Calculated properties

At the SevenNet-0 (machine-learned potential) level, CuAlSeS [Cc] shows a volume of 20.4 Å³/atom.
According to rVV10, HfSnPtSe₆ [Cm] has a computed band gap of 0.41 eV.
At the PBEsol level, NaLiSe [R-3m] (remark: doubtful; without LO-TO splitting) shows a highest zone-center phonon of 375 cm-1.
At the PBEsol level, MgCdTeS [Pm] (sheared by +3.6% between the [001] and [010] axes) (remark: without LO-TO splitting) shows a highest zone-center phonon of 336 cm-1.
According to SevenNet-0 (machine-learned potential), Zr₄TiHfN₆ [P3m1] has a volume of 11.7 Å³/atom.
At the r2SCAN level, Na₂MgSnSe₄ [I-4] (at a pressure of 1.5 GPa) shows a static dielectric constant of 8.5.
At the PBEsol level, TiMoC [Pmn2₁] (remark: doubtful) shows a resistivity at 300 K of 40.1 μΩ cm.
According to rMS-RPBEl, PrAlO3 [R-3c] (remark: doubtful: the cell isn't fully relaxed) has a density of states within about 0.2 eV of the Fermi level of 1.105 states/eV per atom, a spin polarisation near the Fermi level of 100 % and a largest spin moment on one atom of 1.894 μB.
According to r2SCAN+D3(BJ), GaSeI [C2/m] has an electron effective mass of 0.39 m_e.
At the PET-OMat-S (machine-learned potential) level, Ag₂Ga₂S₃Te [C2] (biaxial ε∥ = +1.5%, (010) plane) shows an energy relative to the unstrained cell of 1.999 meV/atom and a mean in-plane stress, positive in tension of 0.862 GPa.
At the PET-OMAD-S+D3(BJ) (machine-learned potential) level, LiMgP [R-3m] shows a lowest optical phonon at the zone centre (negative if imaginary) of 144.6 cm⁻¹, a mean lattice thermal conductivity at 300 K of 7.816 W/(m K), a lattice thermal conductivity across the c axis at 300 K of 8.669 W/(m K), a lattice thermal conductivity along the c axis at 300 K of 6.110 W/(m K) and a mean lattice thermal conductivity at 300 K with a single isotope of each element of 7.979 W/(m K).
According to OFR2, FeCoB2 [Imm2] (on the lattice of FeRuB2) has a density of states within about 0.2 eV of the Fermi level of 0.692 states/eV per atom, a mean Fermi velocity of 2.402 10⁵ m/s, a spin polarisation near the Fermi level of -1.53 % and a largest spin moment on one atom of 0.859 μB.
According to rev-vdW-DF2, LaCuTe [P-6m2] has a formation energy of -0.75 eV/atom.
According to BEEF-vdW, kesterite Cu2ZnSnSe4 [I-4] (+2% biaxial strain in the (001) plane) has a computed band gap of 0.00 eV. In experiments on unstrained Cu2ZnSnSe4 (I-4), the band gap is 1.05 eV (single crystal, electrolyte electroreflectance).
According to PBEsol, Ga2Te5 [I4/m] (+2.4% biaxial strain in the (001) plane) has a lowest optical phonon at the zone centre (negative if imaginary) of 60.12 cm⁻¹, a mean lattice thermal conductivity at 300 K of 2.232 W/(m K), a lattice thermal conductivity across the c axis at 300 K of 1.878 W/(m K), a lattice thermal conductivity along the c axis at 300 K of 2.942 W/(m K) and a mean lattice thermal conductivity at 300 K with a single isotope of each element of 2.271 W/(m K).
According to HSE06+D3(BJ), titanium tritelluride (TiTe₃) [P2₁/m] (at a pressure of 2 GPa) has a density of states within about 0.2 eV of the Fermi level of 0.225 states/eV per atom.
At the r2SCAN level, WNiGa [P-62m] shows a formation energy of 0.11 eV/atom.
According to r2SCANh, KCd₂InSe₄ [I-42m] has a volume of 30.7 Å³/atom.
According to r2SCAN, YLaAl₂Si₂ [P-3m1] has a volume of 21.7 Å³/atom.
According to PBEsol, Ti₃Co₂IrAl₆ [Cmmm] (remark: doubtful: it relaxed to a cell whose proportions differ from the given one's by over 8%) has a formation energy of -0.55 eV/atom.
At the r2SCAN level, In₃B₃As₂Sb₄ [P3m1] shows a density of states within about 0.4 eV of the Fermi level of 0.251 states/eV per atom.
At the HSE06 level, PbZn3STe3 [R3m] shows a computed band gap of 0.72 eV.
According to PBEsol, cubic perovskite CsHgF3 [Pm-3m] has a volume of 19.2 Å³/atom. Experiment gives CsHgF3 (Pm-3m) a volume of 19.09 Å³/atom (diffraction).
According to PBEsol, Ti₂As [P4/nmm] has a formation energy of -0.91 eV/atom.
According to SCAN+rVV10, Cs₂PtP₂ [Cmcm] has a formation energy of -0.70 eV/atom.
According to SCAN+rVV10, LiS₈ [P-1] (at a pressure of 4.5 GPa) has a density of states within about 0.2 eV of the Fermi level of 0.226 states/eV per atom.
At the LDA level, SrZrP2O8 [P-3m1] shows a bulk modulus of 87 GPa.
At the rMS-RPBEl level, tungsten diphosphide (WP₂) [C2/m] (biaxial ε∥ = +1.5%, (100) plane) shows a volume of 14.9 Å³/atom. Experimentally, unstrained WP2 (C2/m) has a volume of 14.60 Å³/atom (diffraction).
According to PET-MAD-S 1.6 (machine-learned potential), CsAgTe [P-6m2] has a formation energy of -0.80 eV/atom.
According to r2SCAN+D3(BJ), WNbS₂Se₂ [P-6m2] (in the unit cell of WVS₂Se₂) has a lowest optical phonon at the zone centre (negative if imaginary) of 26.52 cm⁻¹.
According to LDA, CsZnInCl6 [P312] has an electron effective mass of 0.60 m_e.
At the LDA level, Cu₅SnSb [P4/mmm] shows a volume of 14.9 Å³/atom.